DFT results

When Cs2NpBr6 in Fm-3m, #225 is calculated with DFT (PBEsol) (remark: not the ground state), the bulk modulus is 10 GPa.
When C2H6Br5SeTa in Cmc21 (-0.8% biaxial strain in the (100) plane) is calculated with DD-r²SCANH, the calculated band-gap energy is 3.94 eV.
When RhPtAl2 in P4/mmm, #123 is calculated with LAK, the average volume per atom is 14.1 Å³/atom.
When Mn2Ru4SiGe in P4/mmm (on the lattice of Mn2Co4SiGe) is calculated with MS0, the magnetic moment is 0.75 μ_B/atom.
We ran hybrid DFT (HSE06) on ScAgCu2F8 in I-4, #82 (+1.2% isotropic strain within the (001) plane) and found that its magnetic moment is 0.17 μ_B/atom.
We ran hybrid DFT (HSE06) on Zr3GeP in Cmcm and found that its θD from the mean sound velocity is 378.5 K.
We ran N12-SX on TlPbBr3 in Pnma, #62 and found that its calculated band-gap energy is 3.31 eV.
We ran OFR2 on LuFeNSe in P4/mmm, #123 (remark: not the ground state) and found that its magnetic moment is 0.80 μ_B/atom.
When Au2NiSn in R3m, #160 is calculated with HISS, the electronic DOS in a window of about ±0.2 eV centered on the Fermi energy is 0.335 states/eV per atom and the average band velocity magnitude at EF is 9.548 10⁵ m/s.
As measured, MnSb2O6 (P-31m) has a volume of 12.16 Å³/atom (298 K, diffraction). When PbSb2O6-type MnSb2O6 is calculated with DFT (PBEsol), the average volume per atom is 12.1 Å³/atom.
When Sb3Ga3P2As4 in P3m1, #156 is calculated with DFT (PBEsol), the calculated band-gap energy is 0.00 eV.
When Sr4In6O12S in I-43m, #217 is calculated with DFT (PBEsol), the average volume per atom is 22.2 Å³/atom.
We ran DFT (PBEsol) on B3Al5As3P5 in R3m and found that its calculated smallest valence-to-conduction band gap at the same k-point is 0.503 eV.
When Cs4SnO4 in C2/m, #12 is calculated with MACE-MPA-0 (machine-learned potential) (remark: doubtful: it relaxed to a cell whose proportions differ from the given one's by over 8%), the heat of formation is -1.37 eV per atom.
When Ag4C4N4Te3S in Pm (+4.5% biaxial strain in the (001) plane, other dimensions held) is calculated with hybrid DFT (HSE06) (remark: doubtful), the extinction coefficient κ (λ = 589 nm) is 0.000.
When IrCr2SbO8 in Cmmm (-1.5% uniaxial strain along [001]) is calculated with hybrid DFT (HSE06) (remark: doubtful), the largest atomic spin magnetic moment is 2.788 μ_B.